Simulation summary

Within DFT-HSE06, tetragonal Ca2ZrO2Se2 (No. 139) is found to have an elastic constant C33 of 91.66 GPa, an elastic constant C44 of 38.62 GPa, a Poisson's ratio (Hill average) of 0.223, a longitudinal speed of sound in a polycrystal of 5.864 km/s, a transverse speed of sound in a polycrystal of 3.502 km/s and an elastic Debye temperature of 431.4 K.
monoclinic Al5P2As2Sb (No. 5) was studied in GFN1-xTB (tight binding), where its bulk modulus equals 70 GPa.
As measured, N2 (Pa-3) has an optical gap of 8.5 eV (film, 6 K, VUV absorption). rhombohedral N (No. 167) (at 0.5 gigapascals) was studied in DFT (LDA) (remark: doubtful: the pseudopotential, basis or grid may have caused an error), where its calculated band gap equals 6.82 eV.
trigonal TaRe2Se4Te2 (No. 156) was studied in rev-vdW-DF2, where its energy of formation equals -0.12 eV/atom.